{"formula": "PdTe2", "sg": "P63mc", "xc": "DFT-r2SCAN", "formation energy from the elements [eV/atom]": -0.31, "expt.": "PdTe2 (P-3m1): formation enthalpy = -75.75 kJ/mol, or -0.2617 eV/atom (298.15 K, solution calorimetry)"}
{"formula": "TiVO4", "sg": "C2221", "xc": "r²SCAN+U", "stabilization energy of the best altermagnetic state over the best non-altermagnetic state [meV per magnetic atom]": -19.9}
{"formula": "SiTe2", "sg": "Cmmm", "case": "no spin", "xc": "r²SCAN+rVV10", "mean atomic volume [Å³ per atom]": 32.6}
{"formula": "Tc2CrO2F7", "sg": "C2/c", "case": "transition: Néel", "xc": "HSE06 fit to orders, Monte Carlo", "T_N from exchange constants fitted to HSE06 energies of spin configurations [K]": 308}
{"formula": "CaSrCl4F16", "sg": "P422", "xc": "r²SCAN+rVV10", "density [g cm⁻³]": 2.75, "formation energy ΔEcp relative to the most competing phases [meV per atom]": 42, "cohesive energy [eV/atom]": 2.73}
{"formula": "TiGaSc2MgN5", "sg": "P3m1", "xc": "DFT-r2SCAN", "net magnetization [Bohr magnetons per atom]": 0.00}
{"formula": "Mn9Li3O16", "sg": "C2", "case": "element: Li", "xc": "r²SCAN+U", "calculated bandgap after full lithium extraction [eV]": 0.00}
{"formula": "tapiolite-(Mn) (Ta2MnO6)", "xc": "r²SCAN+U", "mean atomic volume [Å³ per atom]": 11.8, "expt.": "Ta2MnO6 (Pbcn): volume = 11.71 Å³/atom (diffraction)"}
{"formula": "Ir3Ti", "sg": "R-3m", "xc": "DFT-r2SCAN", "bulk modulus K [GPa]": 303}
{"formula": "NbCa3O5", "sg": "P-1", "xc": "DFT-r2SCAN", "largest atomic magnetic moment [μB]": 0.38, "spontaneous magnetization [T]": 0.00, "energy gain of the FM state over the most stable alternative spin configuration [meV per magnetic atom]": -52}
{"formula": "Rh3Li5O8", "sg": "R-3m", "xc": "DFT-r2SCAN", "modulus of rigidity [GPa]": 62, "Young modulus [GPa]": 159}
{"formula": "Al2SiO5", "sg": "Pnnm", "xc": "r²SCAN+rVV10", "modulus of rigidity [GPa]": 98, "Young modulus [GPa]": 245, "expt.": "shear modulus = 99.01 GPa (andalusite, single crystal, 298 K, Hill average from single-crystal elastic constants, Brillouin scattering); Al2SiO5 (sillimanite, Pnma): Young's modulus = 235.9 GPa"}
{"formula": "Nb3FeBi6O18", "sg": "P1", "xc": "DFT-HSE06", "largest atomic magnetic moment [μB]": 3.90, "spontaneous magnetization [T]": 0.00, "energy gain of the FM state over the most stable alternative spin configuration [meV per magnetic atom]": -2}
{"formula": "Cu3Pd4Ni2", "sg": "I4/mmm", "xc": "DFT-r2SCAN", "modulus of rigidity [GPa]": 51, "Young modulus [GPa]": 140}
{"formula": "Ni3VP3", "sg": "C2/m", "xc": "r²SCAN+rVV10", "density [g cm⁻³]": 6.17, "formation energy ΔEcp relative to the most competing phases [meV per atom]": 118, "cohesive energy [eV/atom]": 4.86, "D(EF) [per eV per atom]": 0.50}
{"formula": "TaAgO3", "sg": "R-3c", "xc": "DFT-HSE06", "calculated band gap Eg [eV]": 3.44}
{"formula": "Ta3Li6Cl13", "sg": "Fm-3m", "xc": "DFT-r2SCAN", "mean atomic volume [Å³ per atom]": 23.4}
{"formula": "Cu3NaTe2(11-20)", "sg": "R3m", "xc": "r²SCAN+rVV10", "surface formation energy [J/m2]": 0.43}
{"formula": "AuScGeO5", "sg": "Cc", "xc": "DFT-r2SCAN", "mean atomic volume [Å³ per atom]": 11.1}
{"formula": "AlGa2InO6", "sg": "C2", "xc": "DFT-r2SCAN", "calculated band gap Eg [eV]": 2.92}
{"formula": "alpha-Be3N2", "xc": "DFT-r2SCAN", "density [g cm⁻³]": 2.74, "formation energy ΔEcp relative to the most competing phases [meV per atom]": -1212, "cohesive energy [eV/atom]": 5.41, "expt.": "density = 2.71 g/cm³ (α, cubic, theoretical)"}
{"formula": "InPd6NiTe", "sg": "I4/mmm", "xc": "DFT-PBEsol", "remark": "the magnetic order is undecided", "largest atomic magnetic moment [μB]": 0.82, "spontaneous magnetization [T]": 0.00, "absolute value of the spin polarization at EF [%]": 0.00, "energy gain of the FM state over the most stable alternative spin configuration [meV per magnetic atom]": -1}
{"formula": "HfGaScO5", "sg": "I4/mmm", "xc": "DFT-r2SCAN", "density [g cm⁻³]": 5.80, "formation energy ΔEcp relative to the most competing phases [meV per atom]": 186, "cohesive energy [eV/atom]": 6.53}
{"formula": "CuOHBr", "sg": "P4_12_12", "xc": "r²SCAN+rVV10", "calculated band gap Eg [eV]": 1.10}
{"formula": "BaBiSnF7", "sg": "P21/c", "xc": "DFT-r2SCAN", "mean atomic volume [Å³ per atom]": 16.6}
{"formula": "monoclinic WO2", "xc": "r²SCAN+U", "calculated minimum direct band gap [eV]": 1.46}
{"formula": "V2RuO5", "sg": "Cc", "xc": "r²SCAN+U", "mean atomic volume [Å³ per atom]": 10.2}
{"formula": "MgNiGe3As4", "sg": "P-1", "xc": "r²SCAN+rVV10", "formation energy from the elements [eV/atom]": -0.20}
{"formula": "murdochite (Cu6PbO8)", "xc": "r²SCAN+U", "net magnetization [Bohr magnetons per atom]": 0.00}
{"formula": "Ru4Co3KO12(100)", "sg": "Im-3", "xc": "DFT-r2SCAN", "surface formation energy [J/m2]": 1.46}
{"formula": "CoGeNS2", "sg": "Pnma", "xc": "r²SCAN+rVV10", "net magnetization [Bohr magnetons per atom]": 0.00}
{"formula": "SiSe", "sg": "P-4m2", "xc": "r²SCAN+rVV10", "density [g cm⁻³]": 3.78, "formation energy ΔEcp relative to the most competing phases [meV per atom]": 68, "cohesive energy [eV/atom]": 4.07, "D(EF) [per eV per atom]": 0.01}